DFT results

1. A15 Ti3Pd, point defect Hg_Pd, 1 of 8 replaced: DFT-r2SCAN DOS within ~0.4 eV of E_F 1.209 states/eV per atom
2. ScIn2GaAl3N7 in Cm: MS0 (remark: doubtful: it includes the strain energy of another functional's geometry) formation enthalpy -0.9 eV/atom
3. SrRhO4 in C2/c: PBEsol+DMFT long-time d-shell moment in the paramagnet (maximum over sites) 0.513 μB, largest unscreened (instantaneous) d-shell local moment 1.602 μB, quasiparticle mass enhancement 1/Z 1.319
4. Cr3Si-type V3Ni: TASK DOS within ~0.4 eV of E_F 1.208 states/eV per atom
5. cubic barium metastannate: DFT-r2SCAN (remark: doubtful: two programs disagree under PBEsol) isotropic shear modulus μ (Hill approximation) 103.9 GPa, isotropic Young's modulus in the Voigt–Reuss–Hill (VRH) scheme 256.2 GPa, ν_VRH 0.233, polycrystalline P-wave velocity 6.465 km/s, speed of sound (shear waves, polycrystal) 3.816 km/s, θ_D from the mean sound velocity 520.4 K [expt.: shear modulus = 99.9 GPa (cubic, ceramic), Young's modulus = 244 GPa (powder, ultrasonic pulse-echo), Poisson's ratio = 0.22 (cubic, ceramic), longitudinal speed of sound = 6.373 km/s (polycrystal, 95% dense, ultrasonic pulse-echo), transverse speed of sound = 3.81 km/s (at 95% of the theoretical density, at room temperature, by ultrasonic pulse-echo, on a sintered polycrystal), Debye temperature = 522 K (polycrystal, 95% dense, from elastic constants, ultrasonic pulse-echo sound speeds)]
6. CoNi7Si2Ge2 in Pm, point defect Al_Ni (next to 1 Co, 1 Ge, 7 Ni and 4 Si), 1 of 14 replaced: DFT-PBEsol DOS within ~0.4 eV of E_F 0.476 states/eV per atom
7. In2STe2 in Imm2, (100) surface, 8.7 Å film: DFT-HSE06 calculated smallest direct gap 2.282 eV
8. Ta4NiPt in I422: mBEEF volume 16 Å³/atom
9. Ru2Al3 in I4/mmm, point defect Pt_Al (next to 6 Al and 8 Ru), 3.7% Pt doping: DFT-PBEsol DOS within ~0.4 eV of E_F 0.321 states/eV per atom
10. BaRh2In, thin (10-10)-oriented layer, ca. 12 Å thick, in the ordered crystal's own setting, outermost Rh sites occupied by Cu: DFT-PBEsol DOS within ~0.2 eV of E_F 0.802 states/eV per atom
11. Y2Sn3Sb in I41/amd, point defect V_Y^0, 24-atom supercell: DFT-HSE06 DOS within ~0.4 eV of E_F 0.398 states/eV per atom
12. Fe2Ge in I4/mmm, (110) facet, d_slab = 10.8 Å: DFT-HSE06 (remark: doubtful: it includes the strain energy of another functional's geometry) E_surf 0.9 J m-2
13. Sr2Mg5In3 in P-4m2, point defect Sr_i^0, 30-atom supercell: MVS DOS within ~0.4 eV of E_F 0.345 states/eV per atom
14. Al (aluminium), point defect N_i^0, 27-atom supercell: DFT-PBEsol (remark: doubtful: the k-mesh, or the interpolation on it, may be too coarse) DOS within ~0.4 eV of E_F 0.385 states/eV per atom
15. RuPdGaAl in Pmmm, point defect Ru_Al^0, 32-atom supercell: DFT-HSE06 DOS within ~0.4 eV of E_F 0.275 states/eV per atom
16. Cd4ZnS4Te in R3m: Stillinger-Weber (force field) volume 25 Å³/atom
17. Ga2Al3N5 in R3m, neutral N interstitial, 40-atom cell, from the pure elements: DFT-PBEsol formation energy E_f 4.5 eV
18. Ni2Al2Se5 in P-3m1, two-dimensional (2D) nanosheet, number of layers: 2: rVV10 (remark: not the ground state; doubtful) energy of cleavage 0.3 J m-2
19. MgZr3Ti2 in P4/mmm, point defect In_Mg, 1 of 4 replaced: MACE-MPA-0 (machine-learned potential) substitution energy E_sub -0.8 eV
20. Zr6Zn5In in Immm: DFT-HSE06 calculated band-gap energy 0.0 eV
21. stannite copper cadmium tin sulphide: r2SCAN0 (remark: doubtful) calculated largest eigenvalue gap in the neighborhood of the Fermi level 1.913 eV [expt.: band gap = 1.24 eV (stannite, 300 K, direct, average or recommended value)]
22. Ag4TeO5 in I4/m, (001) surface, 7.8 Å film: DFT-r2SCAN electron affinity χ 5.3 eV
23. GaAl2BP4 in P3m1, point defect Ga_P^0 (next to 1 B), 32-atom host supercell, chemical potentials taken from the elemental phases: DFT-r2SCAN formation energy E_f 2.4 eV
24. Mn5Si3-type Y5Si3, point defect Pd_Y (15-fold site), 1 of 20 replaced: BEEF-vdW DOS within ~0.4 eV of E_F 0.660 states/eV per atom